First-principles data

FeCl3 (Pm-3m), pressurized to 8 GPa | PBE | largest spin moment on one atom 3.460 μB; vs expt.: FeCl3 (R-3) at ambient pressure: ordered moment = 4.3 μB (for Fe, 4.2 K, neutron diffraction)
CaMnAsBi (I4/mmm), +3% (001) biaxial strain | r2SCAN | largest spin moment on one atom 3.961 μB
Sr2FeSnO6 (P4/mmm) | LDA | largest spin moment on one atom 2.828 μB
Ba2CoSi2O7 (P-421m), +1.5% shear strain between [110] and [001] | PBEsol | largest spin moment on one atom 2.542 μB | energy relative to the unstrained cell 0.448 meV/atom | shear stress 0.628 GPa
Ba2VGa3O8 (P21) | PBE+U | largest spin moment on one atom 1.860 μB
CaFe2Ta2O9 (Cmc2_1) | PBE+U | largest spin moment on one atom 4.220 μB
CdMnTe2 (P3m1) | PBEsol (remark: not the ground state) | largest spin moment on one atom 4.262 μB
Li5VP2O9 (I4/mcm) | PBE+U | largest spin moment on one atom 1.880 μB
LiPt2CrO4 (P4/nmm) | r2SCAN | largest spin moment on one atom 3.300 μB
AgCrO2 (C2/m), using the NaCrO2 cell parameters | PBEsol+U | largest spin moment on one atom 2.937 μB
PbBiFeTiO6 (Imm2), -1.5% biaxial strain in the (100) plane | LDA | largest spin moment on one atom 4.010 μB
Ba2LaMn3O7 (Pmmm) | PBE+U | largest spin moment on one atom 4.380 μB
Gd2Ni3GeSi (P21/c) | PBE+U | largest spin moment on one atom 6.960 μB
NaFeO2 (R-3m), +1.6% strain applied along the [0001] axis | HSE03 (remark: doubtful: the run may have ended in a false, metastable or unconverged electronic or spin state) | largest spin moment on one atom 0.912 μB; vs expt.: unstrained NaFeO2 (β, Pna21): ordered moment = 4.2 μB (for Fe, 290 K)
rhodochrosite (MnCO3) | SCAN | largest spin moment on one atom 4.559 μB; vs expt.: ordered moment = 5 μB (calcite, for Mn)
W3ReSe8 (P-6m2) | HSE06 | largest spin moment on one atom 0.763 μB
NaVSe2 (R-3m), on the lattice of NaInSe2 | HSE06 | largest spin moment on one atom 1.942 μB
H4CuO2Cl2 (C2/m) | PBE+U (remark: not the ground state) | largest spin moment on one atom 0.692 μB
O3-NaCrO2 (R-3m) | PBEsol (remark: not the ground state) | largest spin moment on one atom 2.407 μB
Mn2PCl (P-6m2), on the lattice of Mn2AsCl | PBE | largest spin moment on one atom 3.833 μB
La3Al5CrO14 (C2) | PBE+U | largest spin moment on one atom 2.120 μB
CuCrO2 (C2/m), using the PdCrO2 cell parameters | PBE | largest spin moment on one atom 2.607 μB; vs expt.: CuCrO2 (R-3m): ordered moment = 2.8 μB (for Cr, give or take 0.2, the largest moment of an elliptical helix, at 5 K, by neutron diffraction, on a single crystal)
Ag7VO6 (R3) | PBE+U | largest spin moment on one atom 0.000 μB
MnTe (Cmc2_1) | PBEsol | largest spin moment on one atom 3.923 μB; vs expt.: MnTe (NiAs type, P63/mmc): ordered moment = 5 μB (for Mn)
Ni3SO6 (R-3) | r2SCAN | largest spin moment on one atom 1.650 μB
gamma-HMnO2 (P2_1/c), [100], [010] shear strain component = +0.75% | mBJ | largest spin moment on one atom 3.592 μB
W2MnO6 (P1) | r2SCAN | largest spin moment on one atom 4.550 μB
NiVAsO6 (Cc) | PBEsol | largest spin moment on one atom 1.496 μB
KCrAs2O7 (C2), -3% (001) biaxial strain | PBEsol (remark: doubtful: the cells may differ in a second way, such as a distortion that only some of them made, so their differences needn't come from the stated change) | largest spin moment on one atom 2.755 μB | energy relative to the unstrained cell 5.776 meV/atom | mean in-plane stress, positive in tension -1.465 GPa
Gd3CuSiS7 (P63) | PBE+U | largest spin moment on one atom 6.860 μB
V2Se3Te, sheet, -2.4% biaxial strain in its plane | HSE06 (remark: doubtful: the run may have ended in a false, metastable or unconverged electronic or spin state) | largest spin moment on one atom 1.340 μB
rutile CoF2 | HSE03 | largest spin moment on one atom 2.787 μB; vs expt.: ordered moment = 2.57 μB (for Co, at a low temperature)